CrB-type YSi (Cmcm), +1.6% uniaxial strain along [100] by PET-OMat-S (machine-learned potential) (remark: without LO-TO splitting) -> maximum zone-center phonon frequency (no LO-TO splitting) 339 1/cm
SrCa2As2 (P-3m1), +2.4% biaxial strain in the (0001) plane by r²SCAN (remark: without LO-TO splitting) -> maximum zone-center phonon frequency (no LO-TO splitting) 205 1/cm
NaBrF2 (#194), under 4 GPa pressure by HSE06 (remark: without LO-TO splitting) -> maximum zone-center phonon frequency (no LO-TO splitting) 560 1/cm
Mn2FeGa (#216), -3% biaxial strain in (001), no Poisson relaxation by r²SCAN (remark: without LO-TO splitting) -> maximum zone-center phonon frequency (no LO-TO splitting) 313 1/cm
Cs4TlBr5 (#79) by GGA-PBEsol (remark: without LO-TO splitting) -> maximum zone-center phonon frequency (no LO-TO splitting) 86 1/cm
Lu2CCl2 (R-3m), at 4.5 GPa by rVV10 (remark: without LO-TO splitting) -> maximum zone-center phonon frequency (no LO-TO splitting) 551 1/cm
K3RbBeP2 (R3m) by r²SCAN+D3(BJ) (remark: without LO-TO splitting) -> maximum zone-center phonon frequency (no LO-TO splitting) 880 1/cm
Ga2Te5 (#87), -2.4% uniaxial strain parallel to [001] by GGA-PBEsol (remark: without LO-TO splitting) -> maximum zone-center phonon frequency (no LO-TO splitting) 231 1/cm
Ca2H2BrI (#99), cell parameters taken from Sr2H2BrI by LDA (remark: without LO-TO splitting) -> maximum zone-center phonon frequency (no LO-TO splitting) 896 1/cm
ilmenite-type CoTiO3 by GGA-PBEsol (remark: without LO-TO splitting) -> maximum zone-center phonon frequency (no LO-TO splitting) 652 1/cm [experimental value: highest zone-centre phonon = 693 cm⁻¹ (ilmenite, single crystal, 300 K, polarized Raman scattering)]
wurtzite CdO by GGA-PBEsol (remark: without LO-TO splitting) -> maximum zone-center phonon frequency (no LO-TO splitting) 433 1/cm [experimental value: CdO (rocksalt, Fm-3m): highest zone-centre phonon = 262 cm⁻¹ (infrared measurements)]
ordered Cd0.2Hg0.8Se (#82) by Stillinger-Weber (force field) (remark: without LO-TO splitting) -> maximum zone-center phonon frequency (no LO-TO splitting) 232 1/cm
Tl2H2I3Br (Fmm2), +0.5% biaxial strain in the (001) plane by GGA-PBEsol (remark: without LO-TO splitting) -> maximum zone-center phonon frequency (no LO-TO splitting) 1132 1/cm
YSc2In2N5 (#166) by r²SCAN (remark: without LO-TO splitting) -> maximum zone-center phonon frequency (no LO-TO splitting) 619 1/cm
Ca4Ga6O13 (#217), cell parameters taken from Ca4Al6O13 by HSE12s (remark: without LO-TO splitting) -> maximum zone-center phonon frequency (no LO-TO splitting) 820 1/cm
RbLi2ScAs2 (#164) by MACE-MPA-0 (machine-learned potential) (remark: without LO-TO splitting) -> maximum zone-center phonon frequency (no LO-TO splitting) 415 1/cm
Ti5Mo3 (Pmm2) by EAM (force field) (remark: without LO-TO splitting) -> maximum zone-center phonon frequency (no LO-TO splitting) 309 1/cm
Ge2BiSbS5 (#8), cell parameters taken from Ge2BiSbSe5 by GGA-PBEsol (remark: without LO-TO splitting) -> maximum zone-center phonon frequency (no LO-TO splitting) 297 1/cm
Ir3Pd3Ge2Si (#38) by GGA-PBEsol (remark: without LO-TO splitting) -> maximum zone-center phonon frequency (no LO-TO splitting) 399 1/cm
BaPtZnIn (#160), -0.75% uniaxial strain parallel to [0001] by PET-OMAD-S (machine-learned potential) (remark: without LO-TO splitting) -> maximum zone-center phonon frequency (no LO-TO splitting) 183 1/cm
NaLiCdO2 (#12) by HSE06 (remark: without LO-TO splitting) -> maximum zone-center phonon frequency (no LO-TO splitting) 561 1/cm
ordered Ge0.5Si3.5C (#160), -3% biaxial strain in (0001), no Poisson relaxation by PET-MAD-S 1.6 (machine-learned potential) (remark: without LO-TO splitting) -> maximum zone-center phonon frequency (no LO-TO splitting) 800 1/cm
Rh3In4 (#65) by PET-OMAD-S (machine-learned potential) (remark: without LO-TO splitting) -> maximum zone-center phonon frequency (no LO-TO splitting) 216 1/cm
PdAgZn (#107) by r²SCAN (remark: without LO-TO splitting) -> maximum zone-center phonon frequency (no LO-TO splitting) 194 1/cm